DFT results

Sr2HfNbO6 (space group P4/mmm); MACE-MPA-0 (machine-learned potential) (remark: without LO-TO splitting); highest-frequency Γ mode without LO–TO splitting: 689 cm^-1
Sn2GeSeTe2 (space group P-3m1); PET-OMAD-S (machine-learned potential) (remark: without LO-TO splitting); highest-frequency Γ mode without LO–TO splitting: 150 cm^-1
GeSi11 (space group Cm); PET-MAD-S 1.6 (machine-learned potential) (remark: without LO-TO splitting); highest-frequency Γ mode without LO–TO splitting: 507 cm^-1
GaAl2N3 (space group P3m1), +2% uniaxial strain along [0001]; PBEsol (remark: without LO-TO splitting); highest-frequency Γ mode without LO–TO splitting: 751 cm^-1
niobium oxydiiodide (space group C2); PBE+D3(BJ) (remark: without LO-TO splitting); highest-frequency Γ mode without LO–TO splitting: 416 cm^-1 [observed: highest zone-centre phonon = 612 cm⁻¹ (Raman)]
Mg3ZnS4 (space group Cmmm); SevenNet-0 (machine-learned potential) (remark: without LO-TO splitting); highest-frequency Γ mode without LO–TO splitting: 302 cm^-1
HgCdSeTe (space group R3m); PET-MAD-S 1.6+D3(BJ) (machine-learned potential) (remark: without LO-TO splitting); highest-frequency Γ mode without LO–TO splitting: 163 cm^-1
Sn4S7Te (space group R3m); SevenNet-l3i5 (machine-learned potential) (remark: without LO-TO splitting); highest-frequency Γ mode without LO–TO splitting: 297 cm^-1
PbCdF4 (space group P4/mmm); SevenNet-l3i5 (machine-learned potential) (remark: without LO-TO splitting); highest-frequency Γ mode without LO–TO splitting: 343 cm^-1
Pb2ZrTaO6 (space group P4/mmm); MACE-MPA-0 (machine-learned potential) (remark: without LO-TO splitting); highest-frequency Γ mode without LO–TO splitting: 600 cm^-1
Au2Pb (space group Fd-3m), +1% biaxial strain in the (001) plane; PET-OMat-S (machine-learned potential) (remark: without LO-TO splitting); highest-frequency Γ mode without LO–TO splitting: 168 cm^-1
theta-tantalum mononitride (space group P-6m2), +2.4% biaxial strain in the (0001) plane, other dimensions held; MACE-MPA-0 (machine-learned potential) (remark: without LO-TO splitting); highest-frequency Γ mode without LO–TO splitting: 388 cm^-1
Zr5SiN8 (space group R-3m); PET-OMat-S (machine-learned potential) (remark: without LO-TO splitting); highest-frequency Γ mode without LO–TO splitting: 781 cm^-1
Ca3Ag3PBi2 (space group P-6); r²SCAN+D3(BJ) (remark: without LO-TO splitting); highest-frequency Γ mode without LO–TO splitting: 245 cm^-1
wurtzite magnesium telluride (space group P63mc), -1% biaxial strain in the (0001) plane; PBE (remark: without LO-TO splitting); highest-frequency Γ mode without LO–TO splitting: 260 cm^-1
KMnP2S7 (space group C2); PET-OMat-S (machine-learned potential) (remark: without LO-TO splitting); highest-frequency Γ mode without LO–TO splitting: 568 cm^-1
Sn3SeTe2 (space group P-3m1); PET-OMAD-S (machine-learned potential) (remark: without LO-TO splitting); highest-frequency Γ mode without LO–TO splitting: 136 cm^-1
ZrGeSiO6 (space group P2); MACE-MPA-0 (machine-learned potential) (remark: without LO-TO splitting); highest-frequency Γ mode without LO–TO splitting: 979 cm^-1
gallium(III) arsenide, -0.8% biaxial strain in the (001) plane; PW91 (remark: without LO-TO splitting); highest-frequency Γ mode without LO–TO splitting: 258 cm^-1 [observed: unstrained GaAs (F-43m): highest zone-centre phonon = 268.2 cm⁻¹ (far-infrared ellipsometry)]
NbSi3C4 (space group P-4m2); MACE-MPA-0 (machine-learned potential) (remark: without LO-TO splitting); highest-frequency Γ mode without LO–TO splitting: 733 cm^-1
Zr2V2WMo (space group C2/m); SevenNet-0 (machine-learned potential) (remark: without LO-TO splitting); highest-frequency Γ mode without LO–TO splitting: 190 cm^-1
cobalt aluminum oxide spinel, +3.6% biaxial strain in the (001) plane, other dimensions held; PET-OMat-S (machine-learned potential) (remark: without LO-TO splitting); highest-frequency Γ mode without LO–TO splitting: 683 cm^-1 [observed: unstrained CoAl2O4 (Fd-3m): highest zone-centre phonon = 755 cm⁻¹ (single crystal, Raman)]
AuAgGa6 (space group R-3m); PET-OMat-S (machine-learned potential) (remark: without LO-TO splitting); highest-frequency Γ mode without LO–TO splitting: 161 cm^-1
Zr3Cu4Ga2 (space group P-62m); SevenNet-0 (machine-learned potential) (remark: without LO-TO splitting); highest-frequency Γ mode without LO–TO splitting: 208 cm^-1
Cd3MgCo2O6 (space group P31m); PET-OMat-S (machine-learned potential) (remark: not the ground state; without LO-TO splitting); highest-frequency Γ mode without LO–TO splitting: 527 cm^-1
hexagonal-diamond germanium (space group P63/mmc), +2.4% biaxial strain in the (0001) plane; PET-MAD-S 1.6 (machine-learned potential) (remark: without LO-TO splitting); highest-frequency Γ mode without LO–TO splitting: 283 cm^-1 [observed: unstrained Ge (4-layer polytype, P63/mmc): highest zone-centre phonon = 299 cm⁻¹ (powder, Raman)]
Ca2TiRuO6 (space group P4/mmm); MACE-MPA-0 (machine-learned potential) (remark: without LO-TO splitting); highest-frequency Γ mode without LO–TO splitting: 730 cm^-1
Hf2W2N5 (space group C2/m); PET-OMat-S (machine-learned potential) (remark: without LO-TO splitting); highest-frequency Γ mode without LO–TO splitting: 668 cm^-1
titanium mononitride, -0.5% uniaxial strain along [110]; PET-OMAD-S (machine-learned potential) (remark: without LO-TO splitting); highest-frequency Γ mode without LO–TO splitting: 539 cm^-1
TaW2N3 (space group P-6m2); PET-OMat-S (machine-learned potential) (remark: without LO-TO splitting); highest-frequency Γ mode without LO–TO splitting: 485 cm^-1
B2NP (space group R3m); GFN1-xTB (tight binding) (remark: without LO-TO splitting); highest-frequency Γ mode without LO–TO splitting: 953 cm^-1
HgZnSeTe (space group R3m), -3% biaxial strain in the (10-10) plane, other dimensions held; LDA (remark: without LO-TO splitting); highest-frequency Γ mode without LO–TO splitting: 206 cm^-1